Calculated properties

compound; symmetry; system; functional; remark; result; experiment
ZnHgAsBr; P3m1; -; DFT (PBEsol); -; volume per atom 27 Å³ per atom; -
WVNbSe₈; Cm; -; PET-MAD-S 1.6 (machine-learned potential); "doubtful: it relaxed to a cell whose proportions differ from the given one's by over 8%; without LO-TO splitting"; highest Γ-point phonon frequency 458 cm^-1; -
Mg2ZnO3; Immm; +1% biaxial strain in the (010) plane; GLLB-SC; -; theoretical smallest direct gap 5.359 eV; -
AlGa₂P₃; I4̄m2; cell parameters taken from Ga₂AlAs₃; SevenNet-l3i5 (machine-learned potential); -; "single-crystal elastic constant C44 47.11 GPa; Voigt-Reuss-Hill Poisson ratio ν_VRH 0.122; longitudinal wave velocity of the polycrystalline aggregate 5.572 km/s; polycrystalline shear wave velocity 3.656 km/s; θD^el 414.4 K"; -
InAlAsSb; Pmm2; +2.4% biaxial strain in the (001) plane, other dimensions held; PET-MAD-S 1.6 (machine-learned potential); without LO-TO splitting; highest Γ-point phonon frequency 310 cm^-1; -
face-centered cubic Pd; -; -; DFT (PBE); -; "single-crystal elastic constant C44 65.37 GPa; Voigt-Reuss-Hill Poisson ratio ν_VRH 0.381; longitudinal wave velocity of the polycrystalline aggregate 4.474 km/s; polycrystalline shear wave velocity 1.962 km/s; θD^el 265.4 K"; C44 71.73 GPa (fcc, single crystal, 300 K, adiabatic), Poisson's ratio 0.39 (polycrystal, 295 K), longitudinal speed of sound 4.68 km/s (polycrystal), transverse speed of sound 2.005 km/s (cubic, 0 K), Debye temperature 275 K
BN; F4̄3m; ε_[111] = +1.5%, uniaxial; DFT (PBEsol); without LO-TO splitting; highest Γ-point phonon frequency 1049 cm^-1; unstrained BN (F-43m): highest zone-centre phonon 1054 cm⁻¹
Pd₂PbO₃; Cmmm; at p = 8 GPa; r2SCAN meta-GGA; -; "maximum distance from Pb to its first-shell neighbors 2.636 Å; volumetric strain -8.802 %"; -
AlScTe₃; P3m1; -; r²SCAN+D3(BJ); -; volume per atom 31 Å³ per atom; -
Fe3Co2Ni; Cmmm; on the lattice of Fe3Co2Pd; revPBE; -; "near-Fermi-level density of states (DOS, window half-width ≈ 0.2 eV) 0.990 states/eV per atom; spin polarization P close to the Fermi level -69.65 %; largest local magnetic moment (spin contribution) 2.914 μB"; -
SnCdCu₂O₄; P4mm; -; rVV10; doubtful; magnetic moment per atom 0.0 μ_B/atom; -
ZB InAs; -; +2.4% biaxial (111) strain at constant perpendicular cell length; DFT (PBEsol); -; "E_strained − E_unstrained 12.54 meV/atom; mean biaxial stress (tension positive) 2.856 GPa"; -